Simulation summary

According to PBEsol, PbPt10Sn [#47] has an elastic Debye temperature θD of 216.4 K.

At the vdW-DF2 level, Bi2Co3Cu3 [#38] (on the lattice of Co3Cu3Sn2) shows a net magnetic moment μ of 0.3 μB per atom.

At the r2SCAN+D3(BJ) level, C6H10Cl4N4Pt [#2] (at 6 GPa) shows a calculated Eg (direct) of 2.759 eV.

At the HISS level, F6Na2U [#150] shows a net magnetic moment μ of 0.2 μB per atom.

At the PBEsol level, Cr2MnV5 [#139] (remark: without LO-TO splitting) shows a highest optical phonon frequency at Γ of 332 1/cm.

At the GW (G0W0 from r2SCAN) level, Al2In3PSb4 [#5] (+3% biaxial strain in the (001) plane, other dimensions held) shows a calculated electronic band gap of 0.7 eV.

At the PBEsol level, ludlamite (Fe3H8O12P2) (remark: without LO-TO splitting) shows a highest optical phonon frequency at Γ of 3095 1/cm.

According to PET-OMAD-S (machine-learned potential), Ni2Sc2Zn [#71] (-2.25% biaxial strain in the (010) plane, other dimensions held) has a strain-induced change in total energy of 12.21 meV/atom and an average of the two in-plane principal stresses (tension taken as positive) of -5.965 GPa.

According to r2SCAN, GePb4Te5 [#79] has a formation enthalpy of -0.4 eV per atom.

According to SOGGA, FePd4Pt4 [#139] has a net magnetic moment μ of 0.6 μB per atom.

At the PBEsol level, Cu2Na2PRb2Sb [#6] shows a formation enthalpy of -0.3 eV per atom.

According to PBEsol+SOC, Al12Cr [#204] has a density of states within about 0.4 eV of the Fermi energy of 0.402 states/eV per atom.

According to PBEsol, Hg2Mn2SeTe3 [#8] (on the lattice of Zn2Hg2SeTe3) (remark: doubtful: it relaxed to a cell whose proportions differ from the given one's by over 8%) has a net magnetic moment μ of 1.2 μB per atom.

According to BEEF-vdW, Co5NiRu2 [#139] (remark: doubtful) has a formation enthalpy of 0.2 eV per atom.

According to rev-vdW-DF2, Se [#20] (-1% uniaxial strain along [010]) has an average volume per atom of 28 Å3/atom. Experimentally, unstrained Se (P21/c) has a volume of 29.25 Å³/atom (150 K, diffraction).

According to SevenNet-l3i5 (machine-learned potential), Li3NpS4 [#69] has a formation enthalpy of -1.3 eV per atom.